Computed values

| Formula | Space group | Case | Theory | Remark | Result | measured |
|---|---|---|---|---|---|---|
| N2ScY | #156 | - | MS2 | - | volume 15.3 Å³ per atom | - |
| Ba2BiNbO6 | #123 | - | DFT (PBE) | - | volume 16.3 Å³ per atom | - |
| hexagonal close-packed Sm | - | - | DFT (PBEsol) | - | magnetic moment 6.52 μB/atom | - |
| AlKO6ScTa | #99 | - | DFT (PBE) | doubtful | electron effective mass 0.46 mₑ | - |
| Ge2Si3Sn5 | #160 | -1.5% uniaxial strain along [0001] | DFT (PBE) | - | mean transverse strain ε_trans 0.356 % | - |
| beta-Si2Sr | #141 | - | DFT (PBEsol) | - | volume 22.2 Å³ per atom | volume 22.63 Å³/atom (diffraction) |
| spinel Ga2MnO4 | - | +1.5% uniaxial strain along [110] | DFT (PBEsol) | - | calculated density 5.693 g/cc; average nearest-neighbor distance 2.001 Å; shortest Mn–neighbor distance in the first coordination shell 2.017 Å; first-shell Mn bond distance (max.) 2.022 Å; mean transverse strain ε_trans -0.505 % | - |
| alpha-O3W | #130 | +1.5% biaxial strain in the (100) plane | PET-OMAD-S (machine-learned potential) | - | strain energy E_s 3.458 meV/atom; average in-plane normal stress (+ tensile, − compressive) 2.642 GPa | - |
| CdHgTe5Zn3 | #8 | +2% uniaxial strain along [001] | DFT (PBEsol) | - | volume 30.5 Å³ per atom | - |
| AsAuBrSb | #160 | - | AM05 | - | ΔH_f 0.05 eV atom⁻¹ | - |
| ClInO | - | two-dimensional structure, +2.4% biaxial strain in its plane | SevenNet-l3i5 (machine-learned potential) | without LO-TO splitting | top zone-centre optical mode 517 cm-1 | - |
| AlGaIn2O6 | #187 | - | DFT (PBE) | - | ΔH_f -1.96 eV atom⁻¹ | - |
| cubic double perovskite Ba2CaMoO6 | - | +3% biaxial strain in the (001) plane, other dimensions held | SCAN | - | electron effective mass 0.96 mₑ | - |
| GeO4Si | #31 | - | DFT (LDA) | - | electron effective mass 0.39 mₑ | - |
| SiGe | P63mc | -4.5% biaxial strain in the (0001) plane, other dimensions held | DFT (PBEsol) | - | average nearest-neighbor distance 2.326 Å; shortest Si–neighbor distance in the first coordination shell 2.300 Å; first-shell Si bond distance (max.) 2.368 Å | - |
| P4Sn3 | #176 | - | DFT (PBE) | - | Voigt–Reuss–Hill shear modulus 13.56 GPa; Young's modulus (Voigt–Reuss–Hill average) 36.49 GPa; elastic constant C11 55.26 GPa; elastic constant C12 34.77 GPa; elastic constant C13 24.81 GPa; elastic constant C33 77.13 GPa | - |